Computed values

According to DFT-PBE, AlN4Sc2Y [C2/m] (-2% (100) biaxial strain) has a computed band-gap energy of 0.22 eV.

At the revTPSS level, Al3AsGa2P4 [R3m] shows a computed band-gap energy of 1.36 eV.

At the GW (G₀W₀@PBE) level, AlGaSb2 [R3m] shows a computed band-gap energy of 0.95 eV.

According to DFT (LDA), HgZnTe2 [P3m1] (on the lattice of CdZnTe2) has a computed band-gap energy of 0.15 eV.

At the DFT (LDA) level, CoRu3 [P-6m2] shows a computed band-gap energy of 0.00 eV.

According to HSE06@PBE, BaPI [Cc] (-2.4% biaxial strain in the (100) plane) has a computed band-gap energy of 0.72 eV.

According to r²SCAN+rVV10, Li2O6WZr [P4/m] has a computed band-gap energy of 2.59 eV.

According to PW91, InBi [P63/mmc] has a computed band-gap energy of 0.00 eV.

At the GW (G₀W₀@PBEsol) level, aluminium niobate (AlNbO4) [P-4m2] shows a computed band-gap energy of 3.70 eV.

At the DFT-PBEsol level, In2KSb2Y [Pmm2] (P = 3 GPa) shows a computed band-gap energy of 0.00 eV.

At the r²SCAN+D4 level, Ag2BrCl3Cu2 [Pmm2] shows a computed band-gap energy of 0.29 eV.

At the DFT-HSE06 level, cadmium metasilicate (CdSiO3) [Pmn21] shows a computed band-gap energy of 3.42 eV. In the lab, CdSiO3 (P21/c) shows a band gap of 5.1 eV (powder, 10 K, synchrotron UV-VUV luminescence excitation edge).